First-principles data

[GGA-PBEsol] SrPd2In [Pmma], +2% biaxial strain in the (001) plane: DOS near EF (about ±0.2 eV) = 0.419 states/eV per atom, strain energy per atom = 7.128 meV/atom, mean biaxial stress (tension positive) = 2.506 GPa
[LAK] Ti2VSi3 [Amm2], +1% biaxial strain in the (010) plane, other dimensions held: DOS near EF (about ±0.2 eV) = 0.511 states/eV per atom
[r2SCAN meta-GGA] Nb2PdTe4 [C2/m]: DOS near EF (about ±0.2 eV) = 0.584 states/eV per atom, GH = 26.94 GPa, Hill-averaged Young's modulus = 71.99 GPa, Poisson's ratio from the Hill-averaged bulk and shear moduli = 0.336, aggregate compressional wave velocity VP = 3.718 km/s, isotropic aggregate VS = 1.846 km/s
[TPSS] PdHf₂As₄ [P4̄m2]: DOS near EF (about ±0.2 eV) = 0.349 states/eV per atom
[r2SCAN meta-GGA] MoCsSeO₆ [P312], constrained to the CsMoTeO₆ lattice: DOS near EF (about ±0.2 eV) = 0.168 states/eV per atom
[EV93] AlB4NP4 [R3m], at 5 GPa: DOS near EF (about ±0.2 eV) = 0.165 states/eV per atom
[TM] NbTiSi₂As₂ [P4mm]: DOS near EF (about ±0.2 eV) = 0.297 states/eV per atom
[HSE06 hybrid DFT] GaCoSc₂Ge [C2/m]: DOS near EF (about ±0.2 eV) = 0.403 states/eV per atom
[r2SCAN meta-GGA] CoNiAl2 [Pmma]: DOS near EF (about ±0.2 eV) = 0.533 states/eV per atom
[TPSS] In₃Mg₂ [R3̄m], under biaxial strain of -4.5% in the (112̄0) plane: DOS near EF (about ±0.2 eV) = 0.352 states/eV per atom
[optB88-vdW] SnPt₂Y [P6₃/mmc]: DOS near EF (about ±0.2 eV) = 0.444 states/eV per atom
[mBEEF] HgSnSeTe [I4̄m2]: DOS near EF (about ±0.2 eV) = 0.286 states/eV per atom
[HSE06 hybrid DFT] Sn₂GaAu₂ [Cmc2₁], +1.2% uniaxial deformation along [010]: DOS near EF (about ±0.2 eV) = 0.220 states/eV per atom, strain energy per atom = 0.787 meV/atom, uniaxial stress (tension positive) = 0.887 GPa
[r2SCAN+rVV10] Al₃Ru [P6₃/mmc], under biaxial strain of -2% in the (112̄0) plane: DOS near EF (about ±0.2 eV) = 0.259 states/eV per atom
[SOGGA] Zr₆C [P3̄1m]: DOS near EF (about ±0.2 eV) = 0.951 states/eV per atom
[AM05] YLiGa [C2/m]: DOS near EF (about ±0.2 eV) = 0.559 states/eV per atom
[BLYP] Au₂Ta [Immm]: DOS near EF (about ±0.2 eV) = 0.431 states/eV per atom, average Fermi velocity = 4.688 10⁵ m/s
[r2SCAN meta-GGA] RuCaSr₂O₆ [I4/m]: DOS near EF (about ±0.2 eV) = 0.313 states/eV per atom, spin polarization P close to the Fermi level = 99.99 %, largest single-site spin moment (m_max) = 1.207 μB
[r2SCAN meta-GGA] AgMo₃ [Pm3̄n]: DOS near EF (about ±0.2 eV) = 0.752 states/eV per atom
[SCAN+rVV10] SmNaTl₂Cl₆ [Fm3̄m]: DOS near EF (about ±0.2 eV) = 0.895 states/eV per atom, spin polarization P close to the Fermi level = 100 %, largest single-site spin moment (m_max) = 5.058 μB
[GGA-PBEsol] In₂Zr₃ [R3̄m], pressure: 2 GPa: DOS near EF (about ±0.2 eV) = 1.007 states/eV per atom
[DFT-LDA] NbMoVS₆ [Cm]: DOS near EF (about ±0.2 eV) = 0.428 states/eV per atom
[rVV10] Mn₂NbO₆ [C2/m]: DOS near EF (about ±0.2 eV) = 0.570 states/eV per atom, spin polarization P close to the Fermi level = -66.73 %, GH = 36.96 GPa, Hill-averaged Young's modulus = 91.57 GPa, largest single-site spin moment (m_max) = 2.225 μB, Poisson's ratio from the Hill-averaged bulk and shear moduli = 0.239
[MS2] HfTi3CrC5 [R3m] (remark: doubtful: the average over energy may be far from the value at the Fermi level itself, and can even change the other way): DOS near EF (about ±0.2 eV) = 0.317 states/eV per atom
[r2SCAN meta-GGA] Sn₂CoCu₄Ag [Pmm2], under biaxial strain of -1% in the (010) plane: DOS near EF (about ±0.2 eV) = 0.280 states/eV per atom, spin polarization P close to the Fermi level = -10.61 %, largest single-site spin moment (m_max) = 1.779 μB, strain energy per atom = -18.77 meV/atom, mean biaxial stress (tension positive) = -0.395 GPa
[GGA-PBEsol] β-Co, -1% uniaxial deformation along [001]: DOS near EF (about ±0.2 eV) = 1.127 states/eV per atom, average Fermi velocity = 3.781 10⁵ m/s, spin polarization P close to the Fermi level = -73.74 %, largest single-site spin moment (m_max) = 1.696 μB, strain energy per atom = 0.598 meV/atom, uniaxial stress (tension positive) = -1.709 GPa; vs observed: Co (cubic close-packed (fcc), nanocrystalline, Fm-3m): ordered moment 1.8 μB (film, 21.6 nm, for Co, 300 K, SQUID magnetometry)
[r2SCAN meta-GGA] Cu₃RhLa₄ [Pmm2]: DOS near EF (about ±0.2 eV) = 0.865 states/eV per atom, GH = 10.59 GPa, Hill-averaged Young's modulus = 29.87 GPa, Poisson's ratio from the Hill-averaged bulk and shear moduli = 0.410, aggregate compressional wave velocity VP = 3.125 km/s, isotropic aggregate VS = 1.220 km/s
[revTPSS] CuCoO₄ [Cmmm]: DOS near EF (about ±0.2 eV) = 0.670 states/eV per atom, spin polarization P close to the Fermi level = -24.77 %, largest single-site spin moment (m_max) = 0.960 μB
[GW (G₀W₀@PBE)] CsCl-type AlIr, under biaxial strain of +1.5% in the (111) plane (remark: doubtful): DOS near EF (about ±0.2 eV) = 0.247 states/eV per atom, average Fermi velocity = 4.121 10⁵ m/s
[GGA-PBEsol] RuP [Pnma], pressure: 8 GPa: DOS near EF (about ±0.2 eV) = 0.499 states/eV per atom
[optB88-vdW] AlAu [P2₁/m], +1.5% uniaxial deformation along [001]: DOS near EF (about ±0.2 eV) = 0.238 states/eV per atom
[r2SCAN meta-GGA] Pd₆SbTe₂ [I4mm]: DOS near EF (about ±0.2 eV) = 0.487 states/eV per atom